First-principles data

1. cubic LuPtAu in F-43m, cubic: DFT-PBE density 13.44 g/cm³, energy above competing phases 399 meV/atom, cohesive energy 4.83 eV/atom, states at Fermi level 0.30 per eV per atom
2. hexagonal Li2O2 in P63/mmc, hexagonal: r2SCAN+rVV10 calculated least direct gap 2.81 eV [experiment: optical gap = 3.0 eV (powder, 295 K, UV/Vis diffuse reflectance)]
3. rhombohedral Al9O3N7 in R3m, rhombohedral: DFT-r2SCAN density 3.38 g/cm³, energy above competing phases 43 meV/atom, cohesive energy 5.94 eV/atom [experiment: Al9O3N7 (27R, R-3m): density = 3.26 g/cm³ (calculated from lattice parameters)]
4. tetragonal ScNbIn2 in P4/mmm, tetragonal: DFT-r2SCAN shear modulus 60 GPa, Young's modulus 151 GPa
5. orthorhombic Rb2Pt3Pb4 in Fmmm, orthorhombic, no spin: r2SCAN+rVV10 density 10.99 g/cm³, cohesive energy 3.83 eV/atom, states at Fermi level 0.45 per eV per atom
6. tetragonal NpCoGa5 in P4/mmm, tetragonal: DFT-r2SCAN net moment 0.0 μB per atom
7. hexagonal Nb2SiB2 in P63/mmc, hexagonal, no spin: DFT-r2SCAN shear modulus 141 GPa, Young's modulus 352 GPa
8. cubic YbB6 in Pm-3m, cubic: DFT-r2SCAN shear modulus 90 GPa, Young's modulus 227 GPa
9. hexagonal KSnAs in P63mc, hexagonal: DFT-PBE volume 33 Å³ per atom [experiment: volume = 31.21 Å³/atom (diffraction)]
10. Y2Mo2O7 in Fd-3m: DFT-HSE06 calculated least direct gap 1.41 eV, density 5.95 g/cm³
11. monoclinic CsPb2ScO6 in C2/m, monoclinic: r2SCAN+rVV10 bulk modulus 47 GPa
12. HfCuAl in Cmcm: DFT-r2SCAN density 9.44 g/cm³, cohesive energy 5.02 eV/atom, states at Fermi level 0.56 per eV per atom
13. rhombohedral Ti8Co16Ga3Ge4C2 in R-3m, rhombohedral: DFT-r2SCAN energy of formation -0.4 eV per atom
14. tetragonal YPd2Ge2(103) surface in I4/mmm, tetragonal: DFT-r2SCAN surface energy 1.0 J/m²
15. monoclinic CsBaBr3 in C2/m, monoclinic: HSEsol energy of formation -2.2 eV per atom
16. tetragonal SrSnO3 in I4/mcm, tetragonal: DFT-HSE06 volume 13 Å³ per atom [experiment: SrSnO3 (Pnma): volume = 13.13 Å³/atom (diffraction)]
17. cubic BaZrO3 in Pm-3m: DFT-PBEsol volume 15 Å³ per atom [experiment: volume = 14.73 Å³/atom (diffraction)]
18. HfZrSe2S2 in P3m1: r2SCAN+rVV10 energy of formation -1.7 eV per atom
19. orthorhombic Eu2BeSi3 in Imm2, orthorhombic: DFT-r2SCAN density 5.57 g/cm³, energy above competing phases 48 meV/atom, cohesive energy 4.23 eV/atom, states at Fermi level 0.63 per eV per atom
20. triclinic (SOCl2)(POCl3) in P1, triclinic: r2SCAN+D4 energy of formation -1.0 eV per atom
21. orthorhombic HfTa2V6 in Imma, orthorhombic: DFT-PBE bulk modulus 176 GPa
22. trigonal BiTeF in P3m1, trigonal: r2SCAN+rVV10 volume 25 Å³ per atom
23. Heusler Co2TiAl in Fm-3m, cubic: DFT-r2SCAN shear modulus 122 GPa, Young's modulus 297 GPa
24. monoclinic Li4Mg3V2N6 in C2/m, monoclinic: DFT-HSE06 calculated least direct gap 2.07 eV
25. rhombohedral Dy3In14Mo4S32 in R3m, rhombohedral: DFT-r2SCAN (remark: 4f levels left out) calculated band gap 0.4 eV
26. MnFeCoSi in F-43m: DFT-r2SCAN net moment 1.0 μB per atom [experiment: saturation moment per atom = 0.8825 μB (single crystal, 50 K, magnetometry)]
27. Cu2SnS3 in Cc: DFT-r2SCAN volume 20 Å³ per atom [experiment: volume = 20.06 Å³/atom (293 K, diffraction)]
28. cubic LiMgAgSn in F-43m, cubic: DFT-r2SCAN density 5.73 g/cm³, energy above competing phases 48 meV/atom, cohesive energy 2.60 eV/atom, states at Fermi level 0.16 per eV per atom
29. orthorhombic WBeB in Pnma, orthorhombic: DFT-PBE energy of formation -0.3 eV per atom
30. monoclinic Cs7Fe2Cl11 in C2/m, monoclinic: r2SCAN+U+rVV10 net moment 0.0 μB per atom
31. tetragonal Li2SrSnS4 in I-42m, tetragonal: the RPA on the volume (on PBEsol's orbitals) volume by the RPA 21.90 Å³ per atom [experiment: volume = 21.94 Å³/atom (296 K, diffraction)]
32. orthorhombic YHO in Pnma, orthorhombic: DFT-r2SCAN energy of formation -2.5 eV per atom